Calculated properties

When CoAg₃Al₃ (R3m) is calculated with EAM (force field), the B0 is 110 GPa.

When SnWSSe₃ (Pm) is calculated with optB88-vdW (remark: doubtful: it includes the strain energy of another functional's geometry), the ΔHf is -0.36 eV per atom.

When PtRuGeSi (Pm) is calculated with BLYP, the volume per atom is 16.3 Å³ per atom.

When ZrNbO₄ (I4̄m2) is calculated with DFT (LDA) (remark: doubtful: it includes the strain energy of another functional's geometry), the ΔHf is -3.38 eV per atom.

We ran DFT (LDA) on HfPt₄Se₇Te₃ (P3m1) (remark: doubtful: it includes the strain energy of another functional's geometry) and found that its ΔHf is -0.56 eV per atom.

When Ti₃Ru₂Ir (I4/mmm) is calculated with DFT (r2SCAN), the density of states N(E) averaged over approximately EF ± 0.4 eV is 0.869 states/eV per atom.

When ZrTiS6 (P-1) is calculated with HSE06+D3(BJ), the theoretical band gap is 1.48 eV.

We ran SevenNet-l3i5 (machine-learned potential) on Nb₅Ru (Cmmm) (remark: without LO-TO splitting) and found that its highest optical phonon frequency at Γ is 210 cm-1.

We ran HSEsol on Pr₂O₂Te (P3̄m1) and found that its maximum spin magnetic moment on a single atom is 1.888 μ_B.

When SrInVF₆ (P312) (keeping the CaInVF₆ lattice) is calculated with DFT (r2SCAN), the net spin moment is 0.22 μB per atom.

When MnFe2CoNi (Fmm2) (+2% uniaxial strain along [010]) is calculated with hybrid DFT (HSE06), the net spin moment is 2.37 μB per atom.

We ran MACE-MPA-0 (machine-learned potential) on Mg₇S₅Se₂ (R3̄m) (-2.4% biaxial strain parallel to (0001)) and found that its energy difference ΔE with respect to the unstrained lattice is 11.07 meV per atom and its average in-plane stress (σxx + σyy)/2 (tensile > 0) is -4.175 GPa.

We ran AM05 on RbLiHgTe₂ (I4̄m2) (keeping the CsLiHgTe₂ lattice) and found that its B0 is 16 GPa.

When Fe₂Pt (P3̄m1) (P = 20 GPa) is calculated with BEEF-vdW, the density of states N(E) averaged over approximately EF ± 0.2 eV is 1.158 states/eV per atom, the DOS spin polarization near EF is -78.25 % and the maximum spin magnetic moment on a single atom is 2.787 μ_B.

We ran hybrid DFT (HSE06) on GdSn3 (P4/mmm) (-1.5% uniaxial strain along [110], other dimensions held) and found that its theoretical band gap is 0.00 eV.

When MgZnCo4S8 (F-43m) (-1% biaxial strain in the (111) plane) is calculated with evGW@r2SCAN, the theoretical smallest valence-to-conduction band gap at the same k-point is 1.790 eV.

We ran DFT-PBEsol on HfZrPt12In2 (I4/mmm) and found that its B0 is 238 GPa.

We ran DFT (r2SCAN) on MgPb₂ZnTe₄ (P3m1) (keeping the MgHg₂ZnTe₄ lattice) and found that its average nearest-neighbor distance is 2.718 Å and its ⟨d⟩ from the Pb site to its 4 NNs is 2.986 Å.

We ran DFT-PBEsol on Fr₃CuAg₂P₂ (C2/m) and found that its B0 is 24 GPa.

We ran r2SCAN+D3(BJ) on cyclododecasulfur (S) (P = 1.5 GPa) and found that its volume per atom is 23.2 Å³ per atom. Experiment gives S (Pnnm) at ambient pressure a volume of 26.05 Å³/atom (diffraction).

When Na₂LiMnH₆ (P3̄m1) is calculated with PET-OMat-S (machine-learned potential), the volume per atom is 11.4 Å³ per atom.

We ran vdW-DF3-opt2 on B19 MoRh (+2% equibiaxial strain in (100), other strain components zero) and found that its density of states N(E) averaged over approximately EF ± 0.2 eV is 0.873 states/eV per atom and its mean Fermi speed is 4.623 10⁵ m/s.

When MoS₃ (Imma) is calculated with TASK, the density of states N(E) averaged over approximately EF ± 0.2 eV is 0.630 states/eV per atom.

When HfTi5Ge4 (P4/m) is calculated with DFT (r2SCAN), the mass per unit volume is 7.147 g/cc, the average nearest-neighbor distance is 2.607 Å, the unit-cell parameter a is 6.884 Å, the c-axis lattice parameter is 3.473 Å and the ⟨d⟩ from the Ge site to its 9 NNs is 2.668 Å.

When Fe6Cu3PdRu2 (P4/mmm) is calculated with DFT-PBEsol, the ΔHf is 0.15 eV per atom.

We ran PET-MAD-S 1.6 (machine-learned potential) on Nb₂TaV₂Al (C2/m) and found that its volume per atom is 16.5 Å³ per atom.

When NbW₇ (P4/mmm) (P = 12 GPa) is calculated with DFT (r2SCAN), the density of states N(E) averaged over approximately EF ± 0.2 eV is 0.337 states/eV per atom.

We ran DFT (r2SCAN) on ScTlSe₂O₈ (P3̄m1) and found that its volume per atom is 17.2 Å³ per atom.

When W₂MoPt (R3̄m) is calculated with DFT (r2SCAN), the volume per atom is 15.8 Å³ per atom.

We ran hybrid DFT (HSE06) on MgCd₃Te₄ (I4̄2m) (+0.75% biaxial strain parallel to (110)) and found that its theoretical band gap is 1.85 eV.

We ran hybrid DFT (HSE06) on MgSiCl₆ (R3̄) and found that its theoretical band gap is 4.49 eV.

We ran vdW-DF-cx on Mo₂VS₃Se₃ (Cm) and found that its density of states N(E) averaged over approximately EF ± 0.2 eV is 0.414 states/eV per atom.